Simulation summary

Q: What does r²SCAN give for CdSiSbAs (I2$_{1}$2$_{1}$2$_{1}$, no. 24)?
A: The V/N is 27.1 A^3/atom.

Q: What does r²SCAN give for Pb$_{2}$CdSnTe$_{4}$ (P4/mmm, no. 123)?
A: The V/N is 32.7 A^3/atom.

Q: What does BLYP give for KNaPH (P3m1, no. 156)?
A: The V/N is 24.8 A^3/atom.

Task: estimate the PET-OMat-S (machine-learned potential) result for Tl$_{2}$ReCl$_{2}$Br$_{4}$ (C2/m, no. 12) (remark: not the ground state).
Answer: V/N 31.9 A^3/atom

Task: estimate the GGA-PBEsol result for Sc4PdGa3 (P4/mmm).
Answer: V/N 18.0 A^3/atom

Q: What does GGA-PBEsol give for Mg2Ir3Zn6 (C2/m)?
A: The V/N is 14.1 A^3/atom.

Task: estimate the r2SCAN+D3(BJ)-ATM result for YSc$_{3}$Al$_{4}$O$_{12}$ (Pm, no. 6).
Answer: V/N 9.5 A^3/atom

Q: What does r2SCAN+D3(BJ) give for zirconium(IV) molybdate (P$\bar{3}$m1, no. 164)?
A: The V/N is 15.7 A^3/atom.
In the lab, ZrMo2O8 (C2/c) shows a volume of 13.00 Å³/atom (diffraction).

Task: estimate the GGA-PBEsol result for LaY$_{4}$P$_{5}$ (Immm, no. 71).
Answer: V/N 22.9 A^3/atom

Q: What does r²SCAN give for SrCu2AsSb (P4/nmm)?
A: The V/N is 20.5 A^3/atom.

Q: What does r²SCAN give for Ag$_{4}$In$_{4}$TeSe$_{7}$ (P1, no. 1)?
A: The V/N is 29.0 A^3/atom.

Task: estimate the GGA-PBEsol result for Sr$_{2}$AuCu (P2$_{1}$/m, no. 11).
Answer: V/N 27.7 A^3/atom

Q: What does r²SCAN give for Pd$_{3}$Au$_{8}$ (C2/m, no. 12)?
A: The V/N is 16.7 A^3/atom.

Task: estimate the r²SCAN result for Li$_{12}$Ta$_{3}$BiO$_{16}$ (R3m, no. 160).
Answer: V/N 9.5 A^3/atom

Task: estimate the LDA result for vanadium(IV) sulfide (P4$_{2}$/mnm, no. 136).
Answer: V/N 16.3 A^3/atom

Q: What does r²SCAN give for TiRuO$_{4}$ (P2$_{1}$/c, no. 14)?
A: The V/N is 10.5 A^3/atom.

Task: estimate the r²SCAN result for Sr$_{6}$AgIn (Fmmm, no. 69).
Answer: V/N 43.6 A^3/atom

Q: What does GFN1-xTB (tight binding) give for ordered Sn$_{0.5}$Ge$_{0.25}$Si$_{0.25}$ (C2/m, no. 12)?
A: The V/N is 27.6 A^3/atom.

Task: estimate the GGA-PBEsol result for MnZnCr$_{3}$AlSe$_{8}$ (R3m, no. 160).
Answer: V/N 20.6 A^3/atom

Q: What does GGA-PBEsol give for InAl$_{8}$ (I4/mmm, no. 139)?
A: The V/N is 17.3 A^3/atom.

Task: estimate the r²SCAN result for Ga$_{2}$Al$_{5}$N$_{7}$ (C2/m, no. 12).
Answer: V/N 8.6 A^3/atom

Q: What does HSE give for NaLiBe$_{2}$As$_{2}$ (P$\bar{3}$m1, no. 164)?
A: The V/N is 17.0 A^3/atom.

Task: estimate the r²SCAN result for BaCu$_{3}$In (I4mm, no. 107).
Answer: V/N 21.4 A^3/atom

Task: estimate the MACE-MPA-0 (machine-learned potential) result for Ba$_{5}$SrLu$_{4}$O$_{10}$Te$_{2}$ (I4mm, no. 107).
Answer: V/N 20.5 A^3/atom